r2SCAN gives Y2V2O7 [Fd-3m] (at 1.5 GPa) a length of lattice vector a of 9.978 Å, a crystal density of 5.238 g/cm^3, a mean nearest-neighbor separation of 1.989 Å, a shortest Y–neighbor distance in the first coordination shell of 2.160 Å, a longest Y–X distance (X = first-shell neighbor) of 2.160 Å and a ΔV/V of -0.699 %. Experimentally, Y2V2O7 (Fd-3m) at ambient pressure has a = 10.014 Å (X-ray diffraction).
PBEsol gives half-Heusler ErNiBi a length of lattice vector a of 6.387 Å, a crystal density of 11.09 g/cm^3 and a mean nearest-neighbor separation of 2.766 Å. Experimentally, ErNiBi (F-43m) has a = 6.386 Å (polycrystal, powder X-ray diffraction).
r2SCAN predicts that MnRh<sub>2</sub>S<sub>4</sub> [No. 227] has a length of lattice vector a of 10.01 Å, a crystal density of 5.149 g/cm^3 and a mean nearest-neighbor separation of 2.381 Å.
HSE06+D3 gives Hf4SnS3Se7 [P3m1] (-1.6% uniaxial strain along [1-100]) a length of lattice vector a of 3.670 Å, a unit-cell parameter c of 31.35 Å, a crystal density of 6.663 g/cm^3, a mean nearest-neighbor separation of 2.601 Å, a shortest S–neighbor distance in the first coordination shell of 2.528 Å and a longest S–X distance (X = first-shell neighbor) of 2.581 Å.
HSE06+D3 predicts that C6H16O14 [P-1] has a length of lattice vector a of 6.103 Å, a unit-cell parameter b of 6.915 Å, a unit-cell parameter c of 7.209 Å, a crystal density of 2.003 g/cm^3, a mean nearest-neighbor separation of 1.049 Å and a shortest H–neighbor distance in the first coordination shell of 0.971 Å.
HSE06 gives InGaS<sub>3</sub> [No. 169] a length of lattice vector a of 6.788 Å, a unit-cell parameter c of 18.14 Å, a crystal density of 3.865 g/cm^3, a mean nearest-neighbor separation of 2.312 Å, a shortest In–neighbor distance in the first coordination shell of 2.492 Å and a longest In–X distance (X = first-shell neighbor) of 2.692 Å. When it is measured, a = 6.6, c = 17.9 Å (hexagonal, single crystal, 100 K, single-crystal X-ray diffraction).
HSE06 gives ordered PbS0.25Se0.25Te0.5 [Pmmm, No. 47] a length of lattice vector a of 4.462 Å, a unit-cell parameter b of 6.323 Å, a unit-cell parameter c of 8.937 Å, a crystal density of 7.870 g/cm^3 and a mean nearest-neighbor separation of 3.138 Å.
PBEsol gives Cu<sub>2</sub>SiSe<sub>3</sub> [No. 14] ((001) in-plane biaxial strain of -1.5%) a length of lattice vector a of 6.243 Å, a unit-cell parameter b of 6.326 Å, a unit-cell parameter c of 13.50 Å, a crystal density of 5.480 g/cm^3, a mean nearest-neighbor separation of 2.324 Å and a shortest Si–neighbor distance in the first coordination shell of 2.257 Å. When unstrained Cu2SiSe3 (β, monoclinic, Cc) is measured, the density is 5.237 g/cm³ (X-ray density).
PBEsol gives Hf<sub>3</sub>Zr<sub>2</sub>Co<sub>2</sub> [No. 12] a length of lattice vector a of 10.87 Å, a unit-cell parameter b of 3.227 Å, a unit-cell parameter c of 7.988 Å, a crystal density of 10.82 g/cm^3, a mean nearest-neighbor separation of 2.556 Å and an interaxial angle β in the conventional cell of 113.7 degrees.
r2SCAN gives Sn7S5Se2 [R-3m] (at 4 GPa) a length of lattice vector a of 4.067 Å, a unit-cell parameter c of 69.60 Å, a crystal density of 5.743 g/cm^3, a mean nearest-neighbor separation of 2.868 Å and a mean Sn-site bond distance (CN = 6) of 2.874 Å.
r2SCAN gives Ti<sub>3</sub>Si<sub>4</sub>C<sub>7</sub> [No. 160] ((0001) in-plane biaxial strain of +2.4%) a length of lattice vector a of 3.241 Å, a unit-cell parameter c of 55.08 Å, a crystal density of 3.380 g/cm^3, a mean nearest-neighbor separation of 1.939 Å, a shortest C–neighbor distance in the first coordination shell of 1.883 Å and a longest C–X distance (X = first-shell neighbor) of 2.081 Å.
r2SCAN predicts that Hf<sub>2</sub>PtNiSi<sub>4</sub> [No. 6] ((001) in-plane biaxial strain of -0.75%) has a length of lattice vector a of 5.167 Å, a unit-cell parameter b of 3.893 Å, a unit-cell parameter c of 5.812 Å, a crystal density of 10.27 g/cm^3, a mean nearest-neighbor separation of 2.499 Å and a shortest Hf–neighbor distance in the first coordination shell of 2.665 Å.
r2SCAN+rVV10 gives Hf<sub>2</sub>NbSe<sub>3</sub>Te<sub>3</sub> [No. 156] a length of lattice vector a of 3.756 Å, a unit-cell parameter c of 19.65 Å, a crystal density of 7.398 g/cm^3 and a mean nearest-neighbor separation of 2.739 Å.
r2SCAN predicts that TiAu<sub>6</sub>Sn [No. 12] ((001) in-plane biaxial strain of +2.25%) has a length of lattice vector a of 9.314 Å, a unit-cell parameter b of 4.275 Å, a unit-cell parameter c of 8.131 Å, a crystal density of 15.43 g/cm^3, a mean nearest-neighbor separation of 2.828 Å and a shortest Au–neighbor distance in the first coordination shell of 2.801 Å.
r2SCAN predicts that Sc<sub>2</sub>CuAgO<sub>4</sub> [No. 12] has a length of lattice vector a of 24.39 Å, a unit-cell parameter b of 3.223 Å, a unit-cell parameter c of 5.567 Å, a crystal density of 5.064 g/cm^3, a mean nearest-neighbor separation of 1.984 Å and an interaxial angle β in the conventional cell of 102.8 degrees.
r2SCAN predicts that Ga<sub>2</sub>PAs [No. 166] has a length of lattice vector a of 3.925 Å, a unit-cell parameter c of 39.03 Å, a crystal density of 4.695 g/cm^3 and a mean nearest-neighbor separation of 2.376 Å.
r2SCAN gives YScTi<sub>2</sub>V<sub>2</sub>Ir<sub>4</sub> [No. 21] ((001) in-plane biaxial strain of -3%) a length of lattice vector a of 5.742 Å, a unit-cell parameter b of 10.03 Å, a unit-cell parameter c of 6.139 Å, a crystal density of 10.34 g/cm^3, a mean nearest-neighbor separation of 2.584 Å and a shortest V–neighbor distance in the first coordination shell of 2.444 Å.
r2SCAN gives zinc sulfide (ZnS) [No. 186] (ε_[1-100] = +1.5%, uniaxial) a length of lattice vector a of 3.848 Å, a unit-cell parameter c of 49.63 Å, a crystal density of 4.110 g/cm^3, a mean nearest-neighbor separation of 2.335 Å, a shortest S–neighbor distance in the first coordination shell of 2.333 Å and a longest S–X distance (X = first-shell neighbor) of 2.349 Å. In the lab, unstrained ZnS (16-layer polytype, P63mc) shows a = 3.82, c = 50.08 Å (diffraction). In the lab, unstrained ZnS (wurtzite 2H, P63mc) shows a density of 4.09 g/cm³ (X-ray density).
PBEsol predicts that LaGd<sub>2</sub>SnO [No. 123] (remark: not the ground state) has a length of lattice vector a of 4.789 Å, a unit-cell parameter c of 4.979 Å, a crystal density of 8.553 g/cm^3 and a mean nearest-neighbor separation of 2.612 Å.
r2SCAN+D3(BJ) predicts that C15H10O2 [P-1] (at 1 GPa) has a length of lattice vector a of 3.631 Å, a unit-cell parameter b of 9.154 Å, a unit-cell parameter c of 14.54 Å, a crystal density of 1.577 g/cm^3, a mean nearest-neighbor separation of 1.147 Å and a shortest O–neighbor distance in the first coordination shell of 1.017 Å. In the lab, C15H10O2 (P-1) shows a = 3.89, b = 9.384, c = 14.852 Å (single crystal, 296 K, single-crystal X-ray diffraction, on the paper's own axes).
r2SCAN predicts that LiSc2OsO6 [P21/c] (+1% biaxial strain in the (001) plane) has a length of lattice vector a of 5.100 Å, a unit-cell parameter b of 5.390 Å, a unit-cell parameter c of 9.037 Å, a crystal density of 6.003 g/cm^3, a mean nearest-neighbor separation of 1.994 Å and a shortest Li–neighbor distance in the first coordination shell of 1.982 Å.
r2SCAN predicts that Ni5InP [P4/mmm] has a length of lattice vector a of 3.652 Å, a unit-cell parameter c of 6.368 Å, a crystal density of 8.588 g/cm^3 and a mean nearest-neighbor separation of 2.327 Å.
r2SCAN gives Ba2Bi2O5 [P21/c] (-0.75% uniaxial strain along [010]) a length of lattice vector a of 7.432 Å, a unit-cell parameter b of 7.485 Å, a unit-cell parameter c of 6.206 Å, a crystal density of 7.569 g/cm^3, a mean nearest-neighbor separation of 2.209 Å and a shortest Ba–neighbor distance in the first coordination shell of 2.570 Å. Measurements on Ba2Bi2O5 (P21/c) find a = 7.341, b = 7.579, c = 6.072 Å (synchrotron X-ray and neutron powder diffraction, on the paper's own axes).
HSE06 gives K<sub>4</sub>Li<sub>2</sub>AlGaP<sub>4</sub> [No. 23] ((001) in-plane biaxial strain of +0.75%) a length of lattice vector a of 6.173 Å, a unit-cell parameter b of 6.175 Å, a unit-cell parameter c of 14.69 Å, a crystal density of 2.319 g/cm^3, a mean nearest-neighbor separation of 2.748 Å and a shortest Ga–neighbor distance in the first coordination shell of 2.442 Å.
r2SCAN gives Ni<sub>2</sub>CuSn [No. 123] a length of lattice vector a of 3.794 Å, a unit-cell parameter c of 3.610 Å, a crystal density of 9.577 g/cm^3 and a mean nearest-neighbor separation of 2.618 Å.
r2SCAN+D3(BJ) predicts that tantalum disulfide (TaS<sub>2</sub>) [No. 166] (ε_[0001] = -2%, uniaxial) has a length of lattice vector a of 3.368 Å, a unit-cell parameter c of 35.16 Å, a crystal density of 7.071 g/cm^3, a mean nearest-neighbor separation of 2.463 Å, a shortest S–neighbor distance in the first coordination shell of 2.463 Å and a longest S–X distance (X = first-shell neighbor) of 2.464 Å. When unstrained TaS2 (hexagonal) is measured, the density is 6.86 g/cm³ (298 K). When unstrained TaS2 (γ, C19 type, R-3m) is measured, a = 3.32 Å (X-ray diffraction).
PBEsol predicts that Li<sub>3</sub>PrBi<sub>2</sub> [No. 164] has a length of lattice vector a of 4.641 Å, a unit-cell parameter c of 7.388 Å, a crystal density of 6.985 g/cm^3 and a mean nearest-neighbor separation of 2.882 Å. As measured, it has a = 4.667 Å (single crystal, 200 K, single-crystal X-ray diffraction).
r2SCAN predicts that ScZrN<sub>2</sub> [No. 123] has a length of lattice vector a of 3.216 Å, a unit-cell parameter c of 4.539 Å, a crystal density of 5.806 g/cm^3 and a mean nearest-neighbor separation of 2.270 Å.
r2SCAN gives TlPbI<sub>2</sub>Br [No. 47] (under 1.5 GPa pressure) a length of lattice vector a of 4.223 Å, a unit-cell parameter b of 5.646 Å, a unit-cell parameter c of 8.385 Å, a crystal density of 6.190 g/cm^3, a mean nearest-neighbor separation of 3.199 Å and a shortest Br–neighbor distance in the first coordination shell of 2.823 Å.
r2SCAN gives Zr8Zn4InGa3 [Immm] a length of lattice vector a of 6.099 Å, a unit-cell parameter b of 7.931 Å, a unit-cell parameter c of 12.50 Å, a crystal density of 7.228 g/cm^3, a mean nearest-neighbor separation of 2.925 Å and a shortest Zr–neighbor distance in the first coordination shell of 2.902 Å.
HSE06+D3 predicts that HgP2 [P63/mmc] (+1% biaxial strain in the (0001) plane) has a length of lattice vector a of 3.280 Å, a unit-cell parameter c of 14.84 Å, a crystal density of 6.309 g/cm^3, a mean nearest-neighbor separation of 2.589 Å, a shortest Hg–neighbor distance in the first coordination shell of 3.280 Å and a longest Hg–X distance (X = first-shell neighbor) of 3.638 Å.
r2SCAN predicts that wurtzstannite copper zinc silicon selenide (under 1 GPa pressure) has a length of lattice vector a of 7.704 Å, a unit-cell parameter b of 6.737 Å, a unit-cell parameter c of 6.427 Å, a crystal density of 5.340 g/cm^3, a mean nearest-neighbor separation of 2.332 Å and a shortest Zn–neighbor distance in the first coordination shell of 2.426 Å. Experiment gives Cu2ZnSiSe4 (Pmn21) a = 7.83, b = 6.737, c = 6.449 Å (295 K, X-ray powder diffraction, on the paper's own axes). Experiment gives Cu2ZnSiSe4 (wurtz-stannite, Pmn21) at ambient pressure a density of 5.242 g/cm³ (300 K, X-ray).